Ni10Au2In3Co (space group Pmmm, #47) by DFT-PBEsol -> density of states within about 0.4 eV of the Fermi level 1.038 states/eV per atom, spin polarisation near the Fermi level -41.48 %, shear modulus (Hill average) 69.30 GPa, Young's modulus (Hill average) 184.2 GPa, largest spin moment on one atom 2.026 μB, energy of mixing from Ni5AuIn2 and Ni5AuCo2 in the I4/mmm structure 20.53 meV/atom
PtPd9Au2 (space group P4/mmm), neutral Pd vacancy (site 3 of 4), 24-atom cell by DFT-HSE06 -> density of states within about 0.4 eV of the Fermi level 0.999 states/eV per atom
GeSiC (space group P1, #1) by DFT (LDA) -> density of states within about 0.4 eV of the Fermi level 0.148 states/eV per atom
TaW2MoP4 (space group P3m1, #156), Bi substitutional on W (site 1 of 2), 1 in 8 by DFT-PBEsol -> density of states within about 0.4 eV of the Fermi level 0.398 states/eV per atom
YGaAl2 (space group P4/mmm, #123), neutral Ga-site vacancy, 32-atom cell by DFT-PBEsol -> density of states within about 0.4 eV of the Fermi level 0.378 states/eV per atom
ScNi2Si (space group P63/mmc), neutral Ni-on-Si antisite, 32-atom cell by DFT-HSE06 -> density of states within about 0.4 eV of the Fermi level 0.421 states/eV per atom
NaRuBi2O6 (space group R3), Se substituting for O (3-fold site), 1 in 18 by DFT-PBEsol -> density of states within about 0.4 eV of the Fermi level 0.493 states/eV per atom
SrAuZnGa2 (space group I-4m2, #119) by r2SCAN+SOC -> density of states within about 0.4 eV of the Fermi level 0.402 states/eV per atom
PdGa5 (space group I4/mcm, #140) by DFT-PBEsol (remark: doubtful) -> density of states within about 0.4 eV of the Fermi level 0.246 states/eV per atom
SnGe (space group Cm, #8), P substitutional on Ge (next to 2 Ge and 2 Sn), 1 in 18 by DFT-PBEsol -> density of states within about 0.4 eV of the Fermi level 0.155 states/eV per atom
YZrMo4 (space group F-43m, #216) by HISS+SOC -> density of states within about 0.4 eV of the Fermi level 0.726 states/eV per atom
Mg4AuSn (space group R-3m, #166), Ga substitutional on Mg (10-fold site), 1 in 16 by DFT-HSE06 -> density of states within about 0.4 eV of the Fermi level 0.317 states/eV per atom
AgCuTl2Cl6 (space group I4/mmm, #139), Ge substitutional on Tl, 1 in 8 by HSE12s -> density of states within about 0.4 eV of the Fermi level 0.197 states/eV per atom
D019 Fe3Ga by DFT-PBEsol -> density of states within about 0.4 eV of the Fermi level 0.828 states/eV per atom, spin polarisation near the Fermi level -1.31 %, largest spin moment on one atom 2.166 μB [expt.: Fe3Ga (Fm-3m): ordered moment 1.7 μB (for Fe)]
Nb2W5C2N5 (space group P-6m2, #187) by DFT-PBEsol -> density of states within about 0.4 eV of the Fermi level 0.335 states/eV per atom
Ti6CSb2 (space group P-62m, #189), Si substitutional on C, 1 in 6 by SOGGA -> density of states within about 0.4 eV of the Fermi level 0.913 states/eV per atom
Ba3SrMg8 (space group P3m1, #156), neutral Mg-site vacancy (site 1 of 4), 36-atom cell by DFT-HSE06 -> density of states within about 0.4 eV of the Fermi level 0.693 states/eV per atom
SrCu3Ge2 (space group P6_3/mmc, #194), Ni substitutional on Cu (7-fold site), 1 in 18 by DFT-HSE06 -> density of states within about 0.4 eV of the Fermi level 0.336 states/eV per atom
Sc4Ge3 (space group I-43d), Sn substituting for Ge, 16.7% Sn by rev-vdW-DF2 -> density of states within about 0.4 eV of the Fermi level 0.553 states/eV per atom
Sr2Pt4GaAl3 (space group C222, #21), K substitutional on Sr, 1 in 6 by DFT-PBEsol -> density of states within about 0.4 eV of the Fermi level 0.449 states/eV per atom
C15 NbCr2, Cd substitutional on Cr, 1 in 16 by DFT (LDA) -> density of states within about 0.4 eV of the Fermi level 1.038 states/eV per atom
IrRh2Co4 (space group Imm2, #44) by DFT-r2SCAN -> density of states within about 0.4 eV of the Fermi level 1.040 states/eV per atom, spin polarisation near the Fermi level -36.26 %, largest spin moment on one atom 2.129 μB
YScB4 (space group P6/mmm), Zr substituting for Y, 1 in 9 by DFT-r2SCAN -> density of states within about 0.4 eV of the Fermi level 0.281 states/eV per atom
Ta12VMo11C4N12 (space group I4mm, #107) by optB88-vdW -> density of states within about 0.4 eV of the Fermi level 0.444 states/eV per atom
Mg2La3Al7 (space group R-3m, #166) by r2SCAN+D3(BJ) -> density of states within about 0.4 eV of the Fermi level 0.402 states/eV per atom
TaNb2MoC2 (space group P3m1, #156), N substitutional on C (next to 6 Nb), 1 in 8 by HISS -> density of states within about 0.4 eV of the Fermi level 0.298 states/eV per atom
FeIr3 (space group P4/mmm, #123), W substitutional on Fe, 1 in 8 by vdW-DF -> density of states within about 0.4 eV of the Fermi level 0.985 states/eV per atom, spin polarisation near the Fermi level 2.02 %, net spin moment of the cell 2.645 μB, largest spin moment on one atom 2.560 μB
IrIn3 (space group Cmcm), Hg substituting for In (3-fold site), 1 in 18 by DFT-PBEsol -> density of states within about 0.4 eV of the Fermi level 0.390 states/eV per atom
cubic Laves phase TiCo2, Ag substitutional on Ti, 1 in 16 by DFT-r2SCAN -> density of states within about 0.4 eV of the Fermi level 1.295 states/eV per atom
full-Heusler Co2FeAl by r2SCAN+rVV10 -> density of states within about 0.4 eV of the Fermi level 0.365 states/eV per atom, spin polarisation near the Fermi level 0.28 %, largest spin moment on one atom 2.942 μB [expt.: CoFe0.5Al0.5 (Pm-3m): ordered moment 2.68 μB (film, 10 nm, for Fe, 300 K, XMCD sum rules)]
WC-type MoN (space group P-6m2), La substituting for Mo, 12.5% La by DFT-r2SCAN -> density of states within about 0.4 eV of the Fermi level 0.462 states/eV per atom
RhCu (space group P4/nmm, #129) by DFT-r2SCAN -> density of states within about 0.4 eV of the Fermi level 0.954 states/eV per atom